rock-salt BaSe [Fm-3m] | TPSS | volume 36.7 Å^3/atom [observed: volume 35.94 Å³/atom (diffraction)]
ZrPtGe [F-43m], under 3 GPa pressure | HSE06@PBE | calculated smallest valence-to-conduction band gap at the same k-point 2.476 eV
Ta2NbN3 [R32] | PBEsol (remark: without LO-TO splitting) | highest optical phonon frequency at Γ 582 cm⁻¹
InBN2 [P-4m2] | PBEsol | incompressibility 219 GPa